First-principles data

formula; symmetry; system; method; remark; result; experimental value
VTiO₄; Cm, No. 8; -; DFT-r2SCAN; -; formation energy -3.00 eV atom⁻¹; -
BiTeI; P3m1; sheet, 2 layers; DFT (LDA); -; hole conductivity effective mass (directional harmonic mean) 0.657 m_0; -
FeCl₂(100) surface; P4₂/mnm, No. 136; 14.9 Å film; DFT-PBE; not the ground state; electron work function 5.70 eV; -
layered hexagonal AlN(10-10) surface; P6₃/mmc, No. 194; 11.5 Å film; HSE06@PBE; -; calculated energy gap 2.86 eV; bulk AlN (hexagonal): band gap 6.2 eV (300 K, direct)
Al₃Zr; C2/m, No. 12; Ga at the Al position (site 3 of 3), 1 in 24; MACE-MPA-0 (machine-learned potential); -; substitution energy E_sub -0.01 eV; -
Pt₂Sn₂S₃Se₅; -; two-dimensional crystal; DFT-PBEsol; doubtful; VBM depth below vacuum 5.95 eV; -
SnHf₃Se₂S₆; -; neutral vacant S site (next to 2 Hf and 1 Sn) in a sheet, 36-atom cell; DFT-PBEsol; -; E_vac − E_CBM 5.30 eV; -
ordered Zn₀.₂₅Cd₀.₇₅Se; I-42m, No. 121; two-dimensional crystal, 1 layer; rVV10; -; calculated energy gap 1.85 eV; -
Sn₄Ag₃AuCuNi₃; P2/m, No. 10; -; DFT (LDA); -; DOS within ~0.4 eV of EF 0.408 states/eV per atom; -
Cu₄Ag₃Ni; Cm, No. 8; -; EAM (force field); -; volume per atom 14.1 Å^3/atom; -
CaSi; -; (001) film, about 8 Å thick, with Y for the outermost Ca; DFT-PBEsol; -; DOS within ~0.2 eV of EF 0.484 states/eV per atom; -
SnPbO₂; Imma, No. 74; -; DFT-PBE; -; "a-axis lattice constant 5.565 angstrom; lattice parameter b 5.615 angstrom; lattice parameter c 10.64 angstrom; D_calc 7.148 g/cm3; mean nearest-neighbour distance 2.266 angstrom; minimum interatomic distance 2.231 angstrom"; -
SiSn; P3m1; (11-20) surface, 8.5 Å film, hydrogen-capped; DFT-r2SCAN; -; E_vac − E_CBM 3.32 eV; -
NaLiN2O6; R-3; Ca substituting for Li, 1 in 4; DFT-PBE; -; "a-axis lattice constant 4.995 angstrom; lattice parameter c 16.66 angstrom; mean distance between the dopant and its 6 nearest neighbours 2.335 angstrom; ΔV/V (per-atom volumes) 4.921 %"; -
SnHfTeSSe₂; P1, No. 1; -; PBE0; doubtful: it includes the strain energy of another functional's geometry; mixing energy relative to HfSnS₂Se₂ and HfSnTe₂Se₂ in the C2 structure 3.024 meV per atom; -
hexagonal ZnTe(10-10) surface; P6₃mc, No. 186; 3.7 Å film; MACE-MPA-0 (machine-learned potential); -; surface energy per unit area 0.15 J/m^2; ZnTe (F-43m): surface energy 0.56 J/m² ((110) face, fracture energy, fracture experiments)
AgLi; R-3m, No. 166; -; DFT (LDA); -; bulk modulus B 62 GPa; -
BiSb3Se4Te2; Pm; -; r2SCAN+D3(BJ); -; average interlayer distance d 9.898 angstrom; -
ZnAgPt₂; P4/mmm, No. 123; -; PET-MAD-S 1.6 (machine-learned potential); -; volume per atom 15.2 Å^3/atom; -
MoS₂; -; neutral antisite S on the Mo sublattice in a sheet, 36-atom cell; DFT-PBE; -; E_vac − E_CBM 5.03 eV; -
C15 Pt₂Sr; -; Ba at the Sr position, 1 in 8; DFT-PBE; -; "a-axis lattice constant 7.899 angstrom; mean distance between the dopant and its 16 nearest neighbours 3.338 angstrom; ΔV/V (per-atom volumes) 0.788 %"; -
CuAl₂; -; (101)-cut slab, about 10 Å thick; PW91; -; electron work function 4.47 eV; -
Heusler FeCo₂Si; -; -; DFT-PBEsol; -; a-axis lattice constant 5.549 angstrom; a = 5.636 Å
4H-Au(0001) surface; P6₃/mmc, No. 194; 7.2 Å film; EAM (force field); -; surface energy per unit area 0.79 J/m^2; Au (fcc, Fm-3m): mean surface energy 1.4 J/m²
ordered MgAl₀.₅In₀.₅; P2/m, No. 10; -; r2SCAN+rVV10; -; DOS within ~0.4 eV of EF 0.381 states/eV per atom; -
ThCr2Si2; I4/mmm; -; optB88-vdW; -; "DOS within ~0.4 eV of EF 0.838 states/eV per atom; max. atomic spin moment ms 2.197 μ_B"; ordered moment 1.2 μB (for Cr, give or take 0.15, at 1.5 K, by neutron diffraction, on a powder)
Al₄NiPt₂Ir; Pmm2, No. 25; -; WC; -; DOS within ~0.4 eV of EF 0.376 states/eV per atom; -
alpha-cristobalite GeO₂(001) surface; -; 5.5 Å film; HSE03; -; calculated Eg (direct) 3.512 eV; bulk GeO2 (rutile, P42/mnm): band gap 4.68 eV
Ti₂CN; I4₁/amd, No. 141; O at the N position, 1 in 8; DFT-PBE; -; DOS within ~0.4 eV of EF 0.315 states/eV per atom; -
Al3InN4; Cm; (010) surface, 6.4 Å film; DFT-r2SCAN; -; surface energy per unit area 1.99 J/m^2; -
orthorhombic CrAs(010) surface; -; 5.4 Å film; DFT-PBE; -; surface energy per unit area 1.34 J/m^2; -
NaTi2O4; Fd-3m; -; DFT-PBEsol; -; DOS within ~0.4 eV of EF 0.328 states/eV per atom; -